BaSrTi$_{2}$O$_{6}$ [I4mm] was studied in DFT-LDA, where its computed bandgap equals 1.77 eV. As measured, Ba0.5Sr0.5TiO3 (alloy, Pm-3m) has an optical gap of 3.96 eV (film).
Within HSE06@PBE, a (110) film of GaAs (about 8 Å thick, with Sb for the outermost As) is found to have a computed bandgap of 1.09 eV.
Within HSE06@PBE, MgZnHf$_{2}$O$_{6}$ [R3] is found to have a computed bandgap of 5.80 eV.
A sheet of As [Cmce] (2 layers) was studied in DFT-LDA, where its computed bandgap equals 0.36 eV. Experimentally, bulk As (orthorhombic, Cmce) has a band gap of 0.3 eV (approximate, electrical gap, conductivity vs temperature).
Cd$_{4}$SeS$_{3}$ [P$\bar{4}$3m] was studied in HSE06@PBE, where its computed bandgap equals 1.82 eV.
PtNiSi [P3m1] was studied in PW91, where its computed bandgap equals 0.00 eV. In experiments on PtNiSi (P-62m), the band gap is 0 eV (metallic, no gap).
the HfTiN(100) surface [Pmn2$_{1}$] (7.9 Å thick layer) was studied in BLYP, where its computed bandgap equals 0.00 eV.
A slab cut parallel to the (001) plane of NiSi (~8 Å thick) was studied in r²SCAN, where its computed bandgap equals 0.00 eV.